Formula & Space group & System & Theory & Result & experimental value \\
\hline
ordered ZnS$_{0.25}$Se$_{0.25}$Te$_{0.5}$ & P4/mmm & - & SevenNet-l3i5 (machine-learned potential) & VRH shear modulus G 24.83 GPa; E$_{Hill}$ 65.09 GPa; elastic constant C$_{11}$ 98.01 GPa; elastic constant C$_{12}$ 43.20 GPa; elastic constant C$_{13}$ 42.10 GPa; elastic constant C$_{33}$ 71.87 GPa & - \\
Mn$_{3}$Co$_{3}$GaPb & P4mm & - & SevenNet-l3i5 (machine-learned potential) & mean atomic volume 13.3 Å³ per atom & - \\
ordered CdS$_{0.1}$Se$_{0.9}$ & Cm & strained +1.5% in shear between [010] and [100] & HSE06@PBE & computed energy gap 1.40 eV & - \\
Fe$_{2}$CoPt$_{2}$Ir$_{3}$ & Pmm2 & - & DFT (PBEsol) & magnetization M 0.98 μB/atom & - \\
2H-Ge & - & +3% [11-20] uniaxial strain & DFT (r2SCAN) & lowest zone-center optical phonon frequency (negative if imaginary) 56.77 cm-1 & - \\
Hf$_{2}$TaS$_{5}$Se & Cm & (001)-plane biaxial strain: -1.5% & PBE+D3(BJ) & unit-cell parameter a 13.02 angstrom; lattice parameter b 3.457 angstrom; c-axis length 8.451 angstrom; crystallographic density D$_{x}$ 7.051 g cm⁻³; average nearest-neighbor distance ⟨d$_{NN}$⟩ 2.496 angstrom; shortest Ta–X distance (X in the first shell) 2.461 angstrom & - \\
RuBr$_{3}$ & P6$_{3}$/mcm & (0001)-plane biaxial strain: +2.4% & r2SCAN+D3(BJ) & unit-cell parameter a 6.609 angstrom; c-axis length 5.788 angstrom; crystallographic density D$_{x}$ 5.169 g cm⁻³; average nearest-neighbor distance ⟨d$_{NN}$⟩ 2.500 angstrom; shortest Ru–X distance (X in the first shell) 2.500 angstrom; first-shell Ru bond distance (max.) 2.500 angstrom & unstrained RuBr3 (P63/mcm): a = 6.487, c = 5.859 Å (293 K, diffraction); unstrained RuBr3 (hexagonal, P63/mcm): density 5.3 g/cm³ \\
AlBiO$_{3}$ & R-3 & (0001)-plane biaxial strain: +1.2% & PBE+D3(BJ) & lowest zone-center optical phonon frequency (negative if imaginary) 107.1 cm-1 & - \\